Simulation summary

FePt (Pm-3m) / PBEsol (remark: not the ground state) / largest local spin magnetic moment μ_spin 2.969 μB; vs observed: FePt (CuAuI type, P4/mmm): ordered moment 2.8 μB (for Fe, 300 K, ordered, moment parallel to c, neutron diffraction)
chromium(II) iodide (No. 4) / LDA / largest local spin magnetic moment μ_spin 3.604 μB; vs observed: CrI2 (Cmc21): ordered moment 2.95 μB (for Cr, 8 K, time-of-flight neutron powder diffraction)
SbFeSe3 (R3), +1.6% uniaxial strain along [11-20], other dimensions held / PBEsol / largest local spin magnetic moment μ_spin 2.754 μB / energy difference ΔE with respect to the unstrained lattice 1.239 meV/atom / applied uniaxial stress (σ > 0 for tension) 1.233 GPa
CsCoSn3O8 (Cm) / PBE+U / largest local spin magnetic moment μ_spin 3.100 μB
Li5Ni2O2F5 (No. 139) / PBE+U / largest local spin magnetic moment μ_spin 1.750 μB
LiLaVO4 (No. 129), spins alternating (100) planes / r2SCAN+rVV10 / largest local spin magnetic moment μ_spin 0.706 μB / total energy referenced to the ferromagnetically initialised calculation 1.14 meV per V atom
HfVO4 (P-4m2) / PBEsol / largest local spin magnetic moment μ_spin 1.028 μB
CoZnO3 (R-3), -1% uniaxial strain along [0001] / PW91 / largest local spin magnetic moment μ_spin 0.658 μB
BaCoP (P213) / PBE / largest local spin magnetic moment μ_spin 0.000 μB
V4Ni8CuB2 (No. 121) / PBE / largest local spin magnetic moment μ_spin 0.910 μB
Cu2SeSO8 (No. 38) / PBE+U / largest local spin magnetic moment μ_spin 0.757 μB
antifluorite K2ReBr6 (Fm-3m), +2.4% biaxial strain in the (001) plane / PBE (remark: not the ground state) / largest local spin magnetic moment μ_spin 2.352 μB / energy difference ΔE with respect to the unstrained lattice 1.544 meV/atom / average in-plane stress (σ_xx + σ_yy)/2 (tensile > 0) 0.318 GPa
MnGa2As3O12 (No. 5) / PBE+U / largest local spin magnetic moment μ_spin 3.860 μB
Na4Co2O5 (No. 14) / PBE+U / largest local spin magnetic moment μ_spin 2.860 μB
FeTaO4 (F222) / PBEsol / largest local spin magnetic moment μ_spin 3.691 μB; vs observed: FeTaO4 (P42/mnm): ordered moment 2.96 μB (for Fe, 77 K)
Li2Ba3Ni2Sn8 (C2/m) / PBE / largest local spin magnetic moment μ_spin 0.000 μB
FeVSbO6 (No. 102) / r2SCAN / largest local spin magnetic moment μ_spin 4.140 μB
MnVAs2Br2 (No. 6), +4.5% shear strain between [010] and [001] / PBEsol / largest local spin magnetic moment μ_spin 2.962 μB / energy difference ΔE with respect to the unstrained lattice 3.944 meV/atom / tangential stress 1.392 GPa
Ca2FeSbO6 (P21/m), +3% biaxial strain in the (100) plane / PBE (remark: not the ground state) / largest local spin magnetic moment μ_spin 3.927 μB / energy difference ΔE with respect to the unstrained lattice 14.84 meV/atom / average in-plane stress (σ_xx + σ_yy)/2 (tensile > 0) 6.803 GPa
KMnPtF5 (No. 74) / PBE+U / largest local spin magnetic moment μ_spin 4.660 μB
Rb2MnSe2 (Ibam) / PBEsol / largest local spin magnetic moment μ_spin 4.507 μB
barium neodymium niobate (No. 12) / PBE / largest local spin magnetic moment μ_spin 2.798 μB
bracewellite (HCrO2) / PBE (remark: doubtful) / largest local spin magnetic moment μ_spin 2.413 μB
LiScV2O7 (No. 5) / PBE+U / largest local spin magnetic moment μ_spin 0.000 μB